hexagonal tin arsenide (P6$_3$/mmc, #194) | DFT (LDA) | atomic volume 27.4 Å³/atom
orthorhombic strontium peroxide (Cmcm, #63), -2% uniaxial strain along [100] | DFT (r2SCAN) (remark: without LO-TO splitting) | highest-frequency Γ mode without LO–TO splitting 885 1/cm; vs experimental value: unstrained SrO2 (I4/mmm): highest zone-centre phonon 865 cm⁻¹ (powder, Raman)
cubic MnFe$_3$ (Pm-3m, #221) | hybrid DFT (HSE06) | density of states N(E) averaged over approximately E$_F$ ± 0.2 eV 0.645 states/eV per atom | spin polarization around the Fermi energy -66.66 % | largest on-site spin moment 3.910 Bohr magnetons
tetragonal Ti$_2$PtIn (P4/mmm, #123) | SevenNet-l3i5 (machine-learned potential) (remark: without LO-TO splitting) | highest-frequency Γ mode without LO–TO splitting 230 1/cm
cubic NaAgLiRhH$_6$ (F-43m, #216) | r2SCAN+D3(BJ)-ATM | atomic volume 8.7 Å³/atom
cubic LuNi$_4$In (F-43m, #216) | DFT (r2SCAN) | density of states N(E) averaged over approximately E$_F$ ± 0.2 eV 0.730 states/eV per atom
cubic Ni$_6$BSn$_2$ (Fm-3m, #225) | AM05 | density of states N(E) averaged over approximately E$_F$ ± 0.2 eV 0.651 states/eV per atom
Ca4SeTe3 (R3m) | DFT (LDA) | calculated direct band gap 2.636 eV
trigonal ScInGa$_2$N$_4$ (P3m1, #156), at 1.5 GPa | PET-OMat-S (machine-learned potential) | lattice thermal conductivity at room temperature, averaged over x, y and z 44.80 W/mK | lattice thermal conductivity κ$_⊥$ (normal to c) at room temperature 55.13 W/mK | lattice thermal conductivity parallel to c (300 K) 24.16 W/mK | orientation-averaged phonon thermal conductivity at room temperature for isotopically pure material 46.46 W/mK
LiScTe2 (R-3m) | hybrid DFT (HSE06) | calculated band gap 1.25 eV
tetragonal K$_2$Li$_2$SeTe (P4mm, #99), -1.2% uniaxial strain along [110] | hybrid DFT (HSE06) | calculated band gap 3.23 eV
B1 cadmium sulfide, +2% biaxial strain in the (111) plane | DFT (PBEsol) | elastic strain energy 6.256 meV per atom | average in-plane stress (tensile positive) 2.516 GPa